First-principles data

We ran PBEsol on rhombohedral LiGaTiGeO6 (space group R3, #146) and found that its total magnetic moment per atom is 0.00 μB/atom.
We ran r2SCAN, quasi-harmonic to first order on magnesiochromite (MgCr2O4) and found that its r²SCAN orientation-averaged coefficient of linear thermal expansion at 300 K is 4.6 ppm/°C, its mean linear CTE (300–1000 K, r2SCAN) is 6.4 ppm/°C, its Grüneisen γ (300 K, r²SCAN) is 0.90 and its r2SCAN thermal pressure coefficient at 300 K is 2.55 MPa/K. Experiment gives MgCr2O4 (Fd-3m) a linear thermal expansion coefficient of 5.5 10⁻⁶/K (295 K, compiled room-temperature measurements).
We ran r²SCAN on ZrMo2O8 (space group P-3m1) and found that its theoretical density is 3.71 g/cm3, its ΔE vs. competing phases is 6 meV/atom and its atomization energy per atom is 6.14 eV/atom. Experiment gives ZrMo2O8 (phase not stated) a density of 3.9 g/cm³.
We ran Boltzmann equation in PET-MAD, on a structure that the potential relaxed and DFT didn't on orthorhombic CuGeO3 (space group Pmma, #51) (temperature: 300) and found that its κC/(κP + κC) at 300 K (phonon BTE, ML potential) is 1.81 %, its MLIP-BTE ratio of four-phonon to total scattering for heat-conducting modes at T = 300 K is 9.7 %, its Λ50 at 300 K (phonon BTE, MLIP) is 19.9 nm, its κ_lat (a axis, 300 K, MLIP-BTE) is 6.09 W/m-K, its κ_lat along the b axis at 300 K from the phonon Boltzmann equation with a machine-learned potential is 21.86 W/m-K and its c-axis lattice thermal conductivity at 300 K from the Boltzmann transport equation with a machine-learned potential is 2.04 W/m-K.